{"formula": "L10 PtZn", "sg": "P4/mmm", "xc": "r²SCAN+rVV10", "bulk modulus [GPa]": 207}
{"formula": "CoCr2Se4", "sg": "C2/m", "xc": "r²SCAN+rVV10", "bulk modulus [GPa]": 71}
{"formula": "Ca2Rh3Zn", "sg": "R-3m", "xc": "r²SCAN", "bulk modulus [GPa]": 115}
{"formula": "Bi7Ru16VO48", "sg": "P-31m", "xc": "r²SCAN", "bulk modulus [GPa]": 147}
{"formula": "La3InTe6", "sg": "P21212", "xc": "r²SCAN", "bulk modulus [GPa]": 47}
{"formula": "MgTa2N4", "sg": "Cmcm", "xc": "r²SCAN", "bulk modulus [GPa]": 218}
{"formula": "NaSr5Ge5N2", "sg": "Pmmn", "xc": "r²SCAN", "bulk modulus [GPa]": 44}
{"formula": "CaPd2As2", "sg": "I4/mmm", "xc": "r²SCAN", "bulk modulus [GPa]": 98}
{"formula": "LaAuO", "sg": "P4/nmm", "xc": "r²SCAN+rVV10", "bulk modulus [GPa]": 84}
{"formula": "Sc3S2", "sg": "R-3m", "xc": "r²SCAN+rVV10", "bulk modulus [GPa]": 90}
{"formula": "K2Na2NbW3O12", "sg": "Pmm2", "xc": "r²SCAN", "bulk modulus [GPa]": 218}
{"formula": "Mg4TiN4", "sg": "P-1", "xc": "r²SCAN", "bulk modulus [GPa]": 132}
{"formula": "CaMg2Bi2", "sg": "P-3m1", "xc": "r²SCAN+rVV10", "bulk modulus [GPa]": 40, "experimental value": "bulk modulus = 37 GPa (synchrotron XRD in a diamond anvil cell)"}
{"formula": "La4Co2Sn5", "sg": "C2/m", "xc": "r²SCAN", "bulk modulus [GPa]": 61}
{"formula": "Mn2Pd3", "sg": "I4/mmm", "xc": "r²SCAN", "bulk modulus [GPa]": 148}
{"formula": "Ca5Ge3O11", "sg": "P-1", "xc": "r²SCAN+rVV10", "bulk modulus [GPa]": 78}